DFT results

1. Li3SrGaTe4 (space group P-43m): PET-OMAD-S (machine-learned potential) VRH shear modulus G 6.11 GPa, modulus of elasticity (Hill average) 17.21 GPa, c<sub>11</sub> 46.32 GPa, c<sub>12</sub> 23.16 GPa, c<sub>44</sub> 3.87 GPa
2. fcc lutecium: PET-MAD-S 1.6 (machine-learned potential) VRH shear modulus G 13.72 GPa, modulus of elasticity (Hill average) 37.25 GPa, c<sub>11</sub> 50.84 GPa, c<sub>12</sub> 40.11 GPa, c<sub>44</sub> 25.20 GPa; vs lab value: Lu (hcp, P63/mmc): shear modulus = 27.1 GPa (300 K), Young's modulus = 68.6 GPa (298 K)
3. ilmenite-type magnesium metagermanate (space group R-3, rhombohedral), constrained to the MgTiO<sub>3</sub> lattice: DFT (LDA) VRH shear modulus G 95.41 GPa, modulus of elasticity (Hill average) 238.1 GPa, c<sub>11</sub> 333.7 GPa, c<sub>12</sub> 117.9 GPa, c<sub>13</sub> 65.45 GPa
4. GaAlP<sub>2</sub> (space group P-4m2, tetragonal): PET-OMAD-S (machine-learned potential) VRH shear modulus G 43.54 GPa, modulus of elasticity (Hill average) 110.7 GPa, c<sub>11</sub> 148.1 GPa, c<sub>12</sub> 32.45 GPa, c<sub>13</sub> 61.09 GPa, c<sub>33</sub> 120.2 GPa
5. Na<sub>4</sub>MgCu (space group I422, tetragonal): PET-OMAD-S (machine-learned potential) VRH shear modulus G 6.64 GPa, modulus of elasticity (Hill average) 17.40 GPa, c<sub>11</sub> 19.13 GPa, c<sub>12</sub> 13.26 GPa, c<sub>13</sub> 9.97 GPa, c<sub>33</sub> 36.36 GPa
6. lutetium scandium oxide (LuScO<sub>3</sub>) (space group P3m1, trigonal): LAK (remark: doubtful: the cell is unstable against strain in DFT) VRH shear modulus G 56.79 GPa, modulus of elasticity (Hill average) 153.4 GPa, c<sub>11</sub> 305.1 GPa, c<sub>12</sub> 143.3 GPa, c<sub>13</sub> 117.0 GPa, c<sub>33</sub> 211.7 GPa
7. cubic indium(III) nitride, under 3 GPa: DFT (PBE) VRH shear modulus G 51.22 GPa, modulus of elasticity (Hill average) 136.4 GPa, enthalpy difference with respect to wurtzite 10.16 meV per atom
8. HgMgTe<sub>2</sub> (space group P6<sub>3</sub>mc, hexagonal): MACE-MPA-0 (machine-learned potential) VRH shear modulus G 13.31 GPa, modulus of elasticity (Hill average) 35.34 GPa, c<sub>11</sub> 55.69 GPa, c<sub>12</sub> 28.55 GPa, c<sub>13</sub> 20.63 GPa, c<sub>33</sub> 56.92 GPa
9. cubic germanium monotelluride: DFT (PBEsol) VRH shear modulus G 47.34 GPa, modulus of elasticity (Hill average) 111.4 GPa, c<sub>11</sub> 177.2 GPa, c<sub>12</sub> -2.39 GPa, c<sub>44</sub> 29.92 GPa; vs lab value: GeTe (R3m): shear modulus = 23.4 GPa (ultrasonic pulse-echo time of flight), Young's modulus = 50.9 GPa (resonant ultrasound spectroscopy at room temperature)
10. zinc-blende GaSb (space group F-43m): PBEsol+D3(BJ) VRH shear modulus G 32.05 GPa, modulus of elasticity (Hill average) 81.11 GPa, c<sub>11</sub> 87.25 GPa, c<sub>12</sub> 42.89 GPa, c<sub>44</sub> 41.01 GPa; vs lab value: shear modulus = 34.2 GPa (isotropic average of measured elastic constants), Young's modulus = 85 GPa (polycrystal, 298 K), C11 = 88.34 GPa (single crystal, 300 K), C12 = 40.23 GPa (cubic), C44 = 43.3 GPa (cubic, 298 K)
11. MoCo<sub>2</sub> (space group Fd-3m, cubic): PET-OMat-S (machine-learned potential) VRH shear modulus G 125.0 GPa, modulus of elasticity (Hill average) 310.2 GPa, c<sub>11</sub> 363.8 GPa, c<sub>12</sub> 117.2 GPa, c<sub>44</sub> 126.2 GPa
12. yttrium monoaluminate (YAlO<sub>3</sub>) (space group R32, rhombohedral): DFT (PBE) VRH shear modulus G 73.79 GPa, modulus of elasticity (Hill average) 193.6 GPa, c<sub>11</sub> 303.5 GPa, c<sub>12</sub> 144.9 GPa, c<sub>13</sub> 111.9 GPa
13. ZrAg (space group P4/mmm, tetragonal): EAM (force field) VRH shear modulus G 27.92 GPa, modulus of elasticity (Hill average) 77.57 GPa, energy difference ΔE with respect to the P4/nmm phase 17.40 meV per atom, ν<sub>VRH</sub> 0.389, isotropic aggregate V<sub>P</sub> 4.344 km/s, transverse acoustic velocity v<sub>T</sub> in polycrystalline form 1.851 km/s
14. RbNbO3 (space group Pm-3m): r²SCAN+rVV10 VRH shear modulus G 130.4 GPa, modulus of elasticity (Hill average) 320.1 GPa, c<sub>11</sub> 410.3 GPa, c<sub>12</sub> 88.67 GPa, c<sub>44</sub> 113.3 GPa
15. rock salt manganese monosulfide: SevenNet-l3i5 (machine-learned potential) (remark: not the ground state) VRH shear modulus G 40.38 GPa, modulus of elasticity (Hill average) 95.39 GPa, c<sub>11</sub> 119.7 GPa, c<sub>12</sub> 14.95 GPa, c<sub>44</sub> 33.91 GPa, ν<sub>VRH</sub> 0.181; vs lab value: C11 = 143 GPa (NaCl structure), C12 = 74 GPa (NaCl structure), C44 = 52 GPa (NaCl structure)
16. ZrSn<sub>2</sub>SiO<sub>8</sub> (space group C2/m, monoclinic): MACE-MPA-0 (machine-learned potential) VRH shear modulus G 99.35 GPa, modulus of elasticity (Hill average) 253.8 GPa, ν<sub>VRH</sub> 0.277, isotropic aggregate V<sub>P</sub> 7.430 km/s, transverse acoustic velocity v<sub>T</sub> in polycrystalline form 4.126 km/s, Debye temperature Θ<sub>D</sub> from the average sound velocity 606.2 K
17. zinc germanium dinitride (ZnGeN<sub>2</sub>) (space group R3m, rhombohedral), constrained to the ZnSiN<sub>2</sub> lattice: PBE+D3(BJ) VRH shear modulus G 78.36 GPa, modulus of elasticity (Hill average) 212.0 GPa, c<sub>11</sub> 363.9 GPa, c<sub>12</sub> 176.7 GPa, c<sub>13</sub> 161.7 GPa, c<sub>33</sub> 432.6 GPa
18. LaMn<sub>2</sub>Ag<sub>3</sub> (space group P6/mmm, hexagonal): MACE-MPA-0 (machine-learned potential) VRH shear modulus G 35.12 GPa, modulus of elasticity (Hill average) 90.28 GPa, c<sub>11</sub> 101.8 GPa, c<sub>12</sub> 41.60 GPa, c<sub>13</sub> 53.28 GPa, c<sub>33</sub> 144.2 GPa
19. BiGaO<sub>3</sub> (space group P6<sub>3</sub>/mmc, hexagonal): DFT (PBEsol) VRH shear modulus G 45.72 GPa, modulus of elasticity (Hill average) 124.9 GPa, c<sub>11</sub> 184.4 GPa, c<sub>12</sub> 124.1 GPa, c<sub>13</sub> 147.0 GPa, c<sub>33</sub> 216.2 GPa
20. In<sub>3</sub>Al<sub>2</sub>As<sub>4</sub>P (space group R3m, rhombohedral): MACE-MPA-0 (machine-learned potential) VRH shear modulus G 25.28 GPa, modulus of elasticity (Hill average) 66.83 GPa, c<sub>11</sub> 106.1 GPa, c<sub>12</sub> 46.11 GPa, c<sub>13</sub> 35.86 GPa, c<sub>33</sub> 115.4 GPa
21. SrMn<sub>2</sub>O<sub>4</sub> (space group C2/c, monoclinic): MACE-MPA-0 (machine-learned potential) VRH shear modulus G 35.93 GPa, modulus of elasticity (Hill average) 94.35 GPa, ν<sub>VRH</sub> 0.313, isotropic aggregate V<sub>P</sub> 5.339 km/s, transverse acoustic velocity v<sub>T</sub> in polycrystalline form 2.786 km/s, Debye temperature Θ<sub>D</sub> from the average sound velocity 390.7 K
22. Sn<sub>5</sub>Ge<sub>3</sub>Si<sub>4</sub> (space group P3m1, trigonal): GFN1-xTB (tight binding) VRH shear modulus G 22.26 GPa, modulus of elasticity (Hill average) 59.54 GPa, c<sub>11</sub> 86.64 GPa, c<sub>12</sub> 42.55 GPa, c<sub>13</sub> 44.09 GPa, c<sub>33</sub> 120.1 GPa
23. herzenbergite (tin(II) sulfide): rVV10 VRH shear modulus G 17.85 GPa, modulus of elasticity (Hill average) 45.01 GPa, ν<sub>VRH</sub> 0.261; vs lab value: shear modulus = 14.5 GPa (ultrasonic pulse echo), Young's modulus = 39.6 GPa (ultrasonic pulse echo), Poisson's ratio = 0.37 (ultrasonic pulse echo)
24. Al<sub>4</sub>PAs<sub>3</sub> (space group Amm2, orthorhombic): SevenNet-0 (machine-learned potential) VRH shear modulus G 36.74 GPa, modulus of elasticity (Hill average) 95.08 GPa, ν<sub>VRH</sub> 0.294, estimated Vickers hardness (empirical correlation) 5.548 GPa, isotropic aggregate V<sub>P</sub> 6.163 km/s, transverse acoustic velocity v<sub>T</sub> in polycrystalline form 3.330 km/s
25. cubic barium titanium oxide: DFT (PBE) VRH shear modulus G 107.2 GPa, modulus of elasticity (Hill average) 263.8 GPa, c<sub>11</sub> 282.1 GPa, c<sub>12</sub> 103.3 GPa, c<sub>44</sub> 121.1 GPa; vs lab value: Young's modulus = 120 GPa (cubic, ceramic, above Tc), C11 = 214 GPa (cubic), C12 = 140 GPa (cubic), C44 = 108 GPa (cubic, single crystal, paraelectric phase); BaTiO3 (P4mm): shear modulus = 37 GPa (298 K)
26. HfSiC2 (space group P63mc): SevenNet-l3i5+D3(BJ) (machine-learned potential) VRH shear modulus G 51.73 GPa, modulus of elasticity (Hill average) 140.5 GPa, c<sub>11</sub> 274.6 GPa, c<sub>12</sub> 122.7 GPa, c<sub>13</sub> 105.8 GPa, c<sub>33</sub> 268.8 GPa
27. CaLa<sub>2</sub>Se<sub>4</sub> (space group I-42d, tetragonal): PET-MAD-S 1.6 (machine-learned potential) VRH shear modulus G 29.47 GPa, modulus of elasticity (Hill average) 74.94 GPa, c<sub>11</sub> 111.1 GPa, c<sub>12</sub> 24.47 GPa, c<sub>13</sub> 30.02 GPa, c<sub>33</sub> 101.4 GPa
28. Zr<sub>10</sub>Ge<sub>7</sub> (space group P-31m, trigonal): PET-OMat-S (machine-learned potential) VRH shear modulus G 66.05 GPa, modulus of elasticity (Hill average) 166.4 GPa, c<sub>11</sub> 226.8 GPa, c<sub>12</sub> 76.94 GPa, c<sub>13</sub> 60.99 GPa, c<sub>33</sub> 191.9 GPa
29. SiGe (space group P3m1, trigonal): GFN1-xTB (tight binding) VRH shear modulus G 37.83 GPa, modulus of elasticity (Hill average) 97.40 GPa, c<sub>11</sub> 133.0 GPa, c<sub>12</sub> 51.08 GPa, c<sub>13</sub> 45.19 GPa
30. In2PAs (space group P-4m2): PET-OMat-S (machine-learned potential) VRH shear modulus G 28.59 GPa, modulus of elasticity (Hill average) 72.63 GPa, c<sub>11</sub> 97.45 GPa, c<sub>12</sub> 21.06 GPa, c<sub>13</sub> 39.93 GPa, c<sub>33</sub> 77.42 GPa
31. Zr3Nb2Cr3N8 (space group Pm): MACE-MPA-0 (machine-learned potential) VRH shear modulus G 95.25 GPa, modulus of elasticity (Hill average) 250.5 GPa, ν<sub>VRH</sub> 0.315, isotropic aggregate V<sub>P</sub> 7.013 km/s, transverse acoustic velocity v<sub>T</sub> in polycrystalline form 3.646 km/s, Debye temperature Θ<sub>D</sub> from the average sound velocity 554.1 K
32. In<sub>4</sub>PAs<sub>3</sub> (space group Amm2, orthorhombic): DFT (PBEsol) (remark: doubtful) VRH shear modulus G 23.37 GPa, modulus of elasticity (Hill average) 61.82 GPa, ν<sub>VRH</sub> 0.323, estimated Vickers hardness (empirical correlation) 3.528 GPa, isotropic aggregate V<sub>P</sub> 4.067 km/s, transverse acoustic velocity v<sub>T</sub> in polycrystalline form 2.080 km/s